Q: What does DFT-r2SCAN give for C3 Ge4 Si2 Sn3 [Cm, No. 8]?
A: The D(E) averaged from about 0.4 eV below to about 0.4 eV above E_F is 0.042 states/eV per atom, the highest Γ-point phonon frequency of the simulation cell is 714.5 cm-1 and the mixing enthalpy with respect to R3m SnGe2C and R3m SnSi2C is -37.73 meV atom⁻¹.

Task: estimate the r²SCAN+SOC result for K2 Pt1 S1 Se1 [C2/c, No. 15].
Answer: CBM effective mass 0.62 m_e

Q: What does HLE17 give for calcium zirconium trioxide (CaZrO3) [R-3c, No. 167] (same cell size and shape as SrZrO3)?
A: The calculated bandgap is 4.07 eV.

Q: What does rVV10 give for cupric selenide (CuSe) [Pmmn, No. 59] (same cell size and shape as CuTe)?
A: The D(E) averaged from about 0.2 eV below to about 0.2 eV above E_F is 0.743 states/eV per atom.

Q: What does DFT-PBEsol give for Au1 Ca2 Mg1 [P4/mmm, No. 123]?
A: The K_0 is 39 GPa.

Q: What does PET-OMat-S (machine-learned potential) give for B2 N1 P1 [P-4m2, No. 115] ((001) plane strained biaxially by -2%)?
A: The V/N is 8.5 Å³/atom.

Q: What does DFT-PBEsol give for Cs1 F6 Li1 Ni1 [P312, No. 149] (remark: doubtful)?
A: The direction-averaged hole mass m_h (harmonic mean) is 7.241 m_e.

Task: estimate the DFT (LDA) result for Al1 N2 Y1 [P3m1, No. 156].
Answer: softest optical mode frequency at q = 0 (negative if unstable) 171.1 cm-1

Task: estimate the DFT-PBEsol result for Ca4Zn2Ni3Ru [Cm].
Answer: polycrystalline longitudinal sound velocity 4.733 km/s, speed of sound (shear waves, polycrystal) 2.495 km/s and θ_D from elastic constants 312.7 K

Q: What does DFT-PBEsol give for Ca1 Cd1 H1 P1 [R-3m, No. 166]?
A: The elastic constant C13 is 28.92 GPa, the elastic constant C33 is 81.53 GPa, the elastic constant C44 is 40.46 GPa, the Poisson's ratio (Voigt–Reuss–Hill average) is 0.220, the polycrystalline longitudinal sound velocity is 5.064 km/s and the speed of sound (shear waves, polycrystal) is 3.035 km/s.

Task: estimate the PET-OMat-S (machine-learned potential) result for Ca1 La1 Ni1 Rh1 [Amm2, No. 38].
Answer: E_form -0.41 eV/atom

Task: estimate the r²SCAN+SOC result for Ag1 Au1 Ca1 Sr1 [F-43m, No. 216].
Answer: D(E) averaged from about 0.2 eV below to about 0.2 eV above E_F 0.663 states/eV per atom and ⟨v_F⟩ 5.730 10⁵ m/s

Task: estimate the DFT (LDA) result for Al1 Cu1 Hg2 Te4 [I-42m, No. 121].
Answer: V/N 29.4 Å³/atom

Task: estimate the SevenNet-l3i5+D3(BJ) (machine-learned potential) result for As2 Ga1 In2 P1 [Cm, No. 8].
Answer: highest Γ-point phonon frequency of the simulation cell 340.5 cm-1

Q: What does PBEsol+D3 give for In2S3 [R-3c]?
A: The V/N is 22.1 Å³/atom.
Measurements on In2S3 (R-3c) find a volume of 21.83 Å³/atom (diffraction).

Q: What does optB86b-vdW give for Ge2 Pd1 Pt7 [Cm, No. 8] (remark: doubtful)?
A: The D(E) averaged from about 0.2 eV below to about 0.2 eV above E_F is 0.585 states/eV per atom.

Q: What does DFT-PBEsol give for Lu2CrO6 [I-42m]?
A: The K_0 is 143 GPa.

Task: estimate the SevenNet-l3i5+D3(BJ) (machine-learned potential) result for magnesium selenate (MgSeO4) [I-4, No. 82] ((001) plane strained biaxially by -1.5%).
Answer: strain energy E_s 0.231 meV atom⁻¹ and mean biaxial stress (tension positive) -0.131 GPa

Q: What does MACE-MPA-0+D3(BJ) (machine-learned potential) give for Hf2 S6 Ti1 [P-3m1, No. 164] ((0001) plane strained biaxially by +2%)?
A: The strain energy E_s is 8.588 meV atom⁻¹ and the mean biaxial stress (tension positive) is 3.198 GPa.

Task: estimate the DFT-HSE06 result for Cd1 Na1 P1 [F-43m, No. 216] (same cell size and shape as NaCdAs).
Answer: calculated bandgap 0.56 eV

Task: estimate the DFT (LDA) result for RbKO2 [C2/c] (+2.25% uniaxial strain along [001], other dimensions held).
Answer: calculated bandgap 1.87 eV

Q: What does r²SCAN+D3(BJ) give for gallium monosulfide (GaS) [R-3m, No. 166]?
A: The V/N is 21.5 Å³/atom.
Experimentally, GaS (P63/mmc) has a volume of 21.57 Å³/atom (diffraction).

Task: estimate the DFT-PBEsol result for Al1 P1 Se1 Zn1 [R3m, No. 160] (remark: without LO-TO splitting).
Answer: highest phonon wavenumber at q = 0 (without LO–TO splitting) 434 cm-1

Task: estimate the HLE17 result for K2CdSiTe4 [I-42m] (+2.4% shear strain between [110] and [001]).
Answer: calculated bandgap 1.58 eV

Task: estimate the r²SCANh result for Al1 O3 P1 Sr3 [P63/mmc, No. 194].
Answer: calculated E_g (direct) 1.811 eV

Q: What does DFT-HSE06 give for Ca1 F6 K1 Sc1 [P-6, No. 174]?
A: The calculated E_g (direct) is 8.547 eV, the polycrystalline shear modulus in the Voigt-Reuss-Hill approximation is 36.75 GPa, the E_VRH is 96.22 GPa, the Poisson's ratio (Voigt–Reuss–Hill average) is 0.309, the polycrystalline longitudinal sound velocity is 6.127 km/s and the speed of sound (shear waves, polycrystal) is 3.221 km/s.

Q: What does DFT-r2SCAN give for SnGe3 [R3m] (+1% biaxial strain in the (0001) plane, other dimensions held)?
A: The average nearest-neighbor distance ⟨d_NN⟩ is 2.524 Å, the minimum first-shell coordination distance d_min of Ge is 2.464 Å and the first-shell Ge bond distance (max.) is 2.664 Å.

Q: What does LDA+SOC give for Fe3Al2Si [P4/mmm] (remark: doubtful: the result may owe much to the strain of another method's geometry)?
A: The magnetic moment per atom is 0.21 μ_B/atom.

Task: estimate the DFT-PBEsol result for Hf1 Sb1 Ti1 [I4mm, No. 107] (same cell size and shape as TiNbSb).
Answer: electron-phonon resistivity at 300 K 35.6 μΩ-cm

Task: estimate the DFT-r2SCAN result for iron monoaluminide (FeAl) [Imma, No. 74] ((001) plane strained biaxially by +2%).
Answer: D(E) averaged from about 0.2 eV below to about 0.2 eV above E_F 0.535 states/eV per atom, ⟨v_F⟩ 4.090 10⁵ m/s, spin polarization around the Fermi energy -52.46 %, largest local magnetic moment (spin contribution) 2.481 μ_B, strain energy E_s 8.732 meV atom⁻¹ and mean biaxial stress (tension positive) 5.316 GPa
Experimentally, unstrained FeAl (Pm-3m) has an ordered moment of 0 μB (for Fe).

Task: estimate the DFT (LDA) result for Ag2CuGeS4 [I-4] (on the lattice of Ag2CuSiS4).
Answer: calculated bandgap 0.00 eV

Task: estimate the PET-MAD-S 1.6 (machine-learned potential) result for Pb1 Ti2 [Cmcm, No. 63] (remark: doubtful: it relaxed to a cell whose proportions differ from the given one's by over 8%).
Answer: E_form -0.13 eV/atom